UAsS(100) [No. 139], t_film = 5.7 Å | CHGNet 0.3.0 (machine-learned potential) | specific surface energy 0.67 J/m2
CaCuAs [No. 189] | MACE-MPA-0 (machine-learned potential) | c44 44.49 GPa | ν_VRH 0.279 | vL (polycrystal) 4.591 km s⁻¹ | transverse wave speed cT in a polycrystalline solid 2.541 km s⁻¹ | Debye temperature from elastic constants 314.3 K
Ba2CaWO6(110) [No. 225], t_film = 5.9 Å | PBEsol | electron affinity (EA) 2.15 eV
TaNb2W8(001) [No. 12], t_film = 13.7 Å | PET-OMat-S (machine-learned potential) | specific surface energy 3.25 J/m2
LaH2I [No. 164], 2D form, layer number N = 1 | PBEsol+D3 | cleaving energy 0.36 J/m2
Ti3Ir4In [No. 123], germanium-on-indium substitution (Ge_In), 1 of 4 replaced | LDA | DOS near EF (about ±0.4 eV) 0.646 states/eV per atom
Pt3Ni5Ge3Si5 [Cm], Co substituting for Ni (next to 3 Ge, 3 Ni, 1 Pt and 3 Si), 1 in 10 | PBEsol | energy of substitution -0.18 eV
SrSnO3 [No. 74], cerium-on-strontium substitution (Ce_Sr), 25% Ce doping | PBEsol (remark: doubtful: the moment doesn't fit the electron count, so bands are partly filled on this k-mesh) | calculated largest energy gap near the Fermi level 1.765 eV | calculated electronic gap between occupied and empty levels 0.000 eV [measured: undoped SrSnO3 (Pnma): band gap 3.9 eV (powder, 295 K, UV-Vis-NIR reflectance)]
NaBa4Ta3O12 [No. 229] | MACE-MPA-0 (machine-learned potential) | K0 121 GPa
Sc3Au3ZnSn2 [No. 38] | PBEsol | V/N 19.5 Å^3/atom
TaRuCu2Pt2 [No. 44] | r2SCAN | V/N 14.4 Å^3/atom
Ti3SiO8 [No. 8], hafnium-on-titanium substitution (Hf_Ti) (5-fold site), 1 of 9 replaced | r2SCAN (remark: doubtful: the cell isn't fully relaxed) | energy of substitution -0.42 eV
PdNiGe [No. 129], chromium-on-germanium substitution (Cr_Ge), 1 of 8 replaced | PET-OMat-S (machine-learned potential) | energy of substitution 2.32 eV
TaWSe2Te2 [No. 156], chlorine-on-selenium substitution (Cl_Se) (site 2 of 4), 1 of 12 replaced | r²SCAN+rVV10 | energy of substitution -0.82 eV
LaSnSbO6(11-20) [No. 149], t_film = 8.0 Å | MACE-MPA-0 (machine-learned potential) | specific surface energy 1.20 J/m2
NbWMo2Se8 [No. 8], neutral hydrogen interstitial (H_i), 24 atoms per supercell | v2-sregTM | DOS near EF (about ±0.4 eV) 0.346 states/eV per atom